{"compound": "SrSi2", "space_group": "R-3m", "method": "PBE", "energy of formation [eV per atom]": -0.32, "expt.": "SrSi2 (I41/amd): formation enthalpy = -120.9 kJ/mol (298 K, Knudsen effusion mass spectrometry and weight loss)"}
{"compound": "TaVAl6", "space_group": "Cmmm", "method": "PET-OMAD-S (machine-learned potential)", "transverse speed of sound in a polycrystal [km/s]": 4.075, "elastic Debye temperature [K]": 543.2}
{"compound": "ZrNbC₂", "space_group": "P4/nmm", "system": "superlattice, 2/2 stacking", "method": "PBEsol", "bulk modulus [GPa]": 275}
{"compound": "B2 MgAg", "system": "ε_biax = +4.5% in the (001) plane", "method": "PBEsol", "density of states within about 0.2 eV of the Fermi level [states/eV per atom]": 0.292, "mean Fermi velocity [10⁵ m/s]": 12.35, "Drude plasma energy (mean over directions) [eV]": 8.429, "Drude plasma energy (in the basal plane) [eV]": 8.445, "Drude plasma energy (along c) [eV]": 8.397, "resistivity times mean free path, ρλ (mean over directions) [10⁻¹⁶ Ω m²]": 9.155}
{"compound": "KLiTe", "space_group": "P4/nmm", "method": "PBEsol", "volume [Å³ per atom]": 29.1, "expt.": "volume = 30.12 Å³/atom (diffraction)"}
{"compound": "c-Si", "method": "LDA", "volume [Å³ per atom]": 19.6, "expt.": "volume = 20.02 Å³/atom (300 K, diffraction)"}
{"compound": "CaGaSnH", "space_group": "P3m1", "method": "PBE", "volume [Å³ per atom]": 20.8, "expt.": "volume = 20.68 Å³/atom (diffraction)"}
{"compound": "hexagonal CdTe", "method": "RPBE", "volume [Å³ per atom]": 37.4, "expt.": "CdTe (F-43m): volume = 34.01 Å³/atom (diffraction)"}